DFT results

CdZn5Se3S3 [R3, #146] ((2+2) SL) was studied in r²SCAN, where its atomic volume equals 22.0 Å³ per atom. Within HSE06+D3(BJ), 1T-palladium diselenide [P-3m1, #164] is found to have a K0 of 84 GPa. Within SCAN, HfAg [P4/nmm, #129] (remark: doubtful: it includes the strain energy of another functional's geometry) is found to have an E_form of -0.14 eV atom⁻¹. Within SCAN+rVV10, Ir4GaSn2Pb [P-6m2] (2 + 2 superlattice) is found to have an atomic volume of 18.6 Å³ per atom. Within PET-OMat-S (machine-learned potential), ordered NbMo2.5W2.5 [P2/c, #13] ((2+2) SL) is found to have a Hill-averaged shear modulus GH of 110.2 GPa, a VRH Young's modulus of 289.1 GPa, a Poisson's ratio (Voigt–Reuss–Hill average) of 0.311, a longitudinal wave speed cL in a polycrystal of 5.469 km/s, a shear sound speed (polycrystalline) of 2.864 km/s and an elastic Debye temperature θD of 376.0 K. Rb2K2AgAuP2 [C2, #5] ((1+1) SL) was studied in PET-OMat-S (machine-learned potential), where its Hill-averaged shear modulus GH equals 8.33 GPa, its VRH Young's modulus equals 21.90 GPa, its maximum zone-centre phonon frequency ω_max of the modelled cell equals 293.4 cm-1, its Poisson's ratio (Voigt–Reuss–Hill average) equals 0.315, its longitudinal wave speed cL in a polycrystal equals 2.729 km/s and its shear sound speed (polycrystalline) equals 1.418 km/s. Within r²SCAN, BaCaHg2Ge2 [P-6m2] (2 + 2 superlattice) is found to have a mass per unit volume of 7.390 g cm⁻³, an average nearest-neighbor distance ⟨dNN⟩ of 2.900 Å, a length of lattice vector a of 4.626 Å, a cell parameter along the c axis of 17.55 Å, a mean Ba–neighbor distance (12 nearest neighbors) of 3.606 Å and a mean Ca–neighbor distance (12 nearest neighbors) of 3.319 Å. Ni2ZrTi [C2/m] (2 + 2 superlattice) was studied in GGA-PBEsol, where its atomic volume equals 14.8 Å³ per atom. Sn3Pb3SeSTe4 [Pm] (1 + 1 superlattice) was studied in r²SCAN, where its E_form equals -0.42 eV atom⁻¹. 1T-stannic selenide [P-3m1, #164] was studied in rev-vdW-DF2, where its length of lattice vector a equals 3.865 Å, its cell parameter along the c axis equals 6.094 Å, its mass per unit volume equals 5.827 g cm⁻³, its average nearest-neighbor distance ⟨dNN⟩ equals 2.746 Å and its mean Se–neighbor distance (3 nearest neighbors) equals 2.746 Å. Experiment gives it a = 3.811, c = 6.137 Å (powder X-ray diffraction) and a density of 6.01 g/cm³ (trigonal). Within PET-OMat-S (machine-learned potential), HfMn2AsP [Pmmn, #59] ((2+2) SL) is found to have a K0 of 173 GPa. Ca2Ni3CuGe2 [P3m1, #156] was studied in SevenNet-0 (machine-learned potential), where its atomic volume equals 18.0 Å³ per atom.